First-principles data

1. anatase HfO2 in I41/amd: LDA (VWN) computed smallest direct gap 4.542 eV; vs observed: HfO2 (phase not stated): smallest direct gap = 5.9 eV
2. diamond (C), under 1.5 GPa pressure: r2SCAN+rVV10 computed smallest direct gap 5.856 eV; vs observed: C (diamond, Fd-3m) at ambient pressure: smallest direct gap = 7.3 eV
3. CsCl-type TlBr, at the lattice parameters of TlCl: B3PW91 computed smallest direct gap 2.715 eV; vs observed: unstrained TlBr (CsCl structure, Pm-3m): smallest direct gap = 3.02 eV (4.2 K, X6+ to X6-)
4. α-LiFeO2-type LiInO2: GLLB-SC computed smallest direct gap 4.506 eV
5. SiGe in Cm, -1.5% uniaxial strain along [100]: revTPSS (remark: doubtful: the gap is so narrow that the bands may be crossed or inverted) computed smallest direct gap 0.128 eV
6. ZrTiO4 in P21212, orthorhombic, (010)-plane biaxial strain: -0.5%: GLLB-SC computed smallest direct gap 4.830 eV; vs observed: unstrained ZrTiO4 (alloy, Pbcn): band gap = 3.65 eV (diffuse reflectance at room temperature)
7. NaCl-type TlI, (001)-plane biaxial strain: +1%: GW (G0W0@PBE) computed smallest direct gap 3.395 eV; vs observed: unstrained TlI (Cmcm): band gap = 2.8 eV
8. Pt4S7Te in R3m, rhombohedral: PBE computed smallest direct gap 0.881 eV
9. Sr2AlNbO6 in P4/mmm, tetragonal, (001)-plane biaxial strain: +0.8%: LDA computed smallest direct gap 1.096 eV
10. TlAlSe2 in I4/mcm: HSE06 computed smallest direct gap 0.813 eV
11. GeSi5N8 in R-3m, rhombohedral: r2SCAN computed smallest direct gap 2.900 eV
12. wurtzite AgBr in P63mc, hexagonal: HSEsol computed smallest direct gap 2.239 eV; vs observed: AgBr (phase not stated): smallest direct gap = 4.44 eV (4.2 K, exciton peak plus binding energy, optical absorption)